## Pt9B (space group R3m)
PBE results
net magnetic moment μ: 0.00 μB/atom

## MoB-type WB
r2SCAN results
crystal density: 15.63 g/cm^3
energy relative to competing phases: -62 meV atom⁻¹
cohesive energy E_c: 7.46 eV/atom
Fermi-level density of states: 0.28 per eV per atom
observed: density 15.74 g/cm³ (δ, tetragonal, theoretical (X-ray) density), cohesive energy 7.73 eV per atom (tetragonal, atomization energy from thermochemical data at 298 K)

## chalcopyrite CuAlSe2 (space group I-42d)
PBE results
average volume per atom: 22.2 Å3/atom
observed: volume 21.54 Å³/atom (diffraction)

## CaZn(CO3)2 (space group R-3)
HSE06 results
E_f: -1.93 eV/atom

## BaCuB2O5 (space group C2)
r2SCAN results
shear modulus μ: 26 GPa
modulus of elasticity: 69 GPa

## tetragonal ScZrBi (space group I4/mmm, #139)
r2SCAN results
E_f: -0.44 eV/atom

## tetragonal TaCo2Ir (space group I4/mmm, #139)
r2SCAN results
net magnetic moment μ: 0.00 μB/atom

## tetragonal CuFeO2 (space group P41, #76)
r2SCAN results
calculated bandgap: 1.15 eV
observed: CuFeO2 (delafossite, R-3m): band gap 1.5 eV